First-principles data

tetragonal Ni4FeO5 in I4/m, #87 / r2SCAN linear response, Monte Carlo / T_N (linear response) 375 K
monoclinic Sr2ZrCl8 in P21/c, #14 / r2SCAN+rVV10 / computed minimum direct band gap 3.41 eV
tetragonal KMoF4 in P4/mbm, #127 / DFT (PBE) / formation energy -2.42 eV/atom
monoclinic Ni3S2 in Pc, #7 / r2SCAN meta-GGA / volume per atom 13.2 Å3/atom; vs experiment: Ni3S2 (R32): volume = 13.60 Å³/atom (diffraction)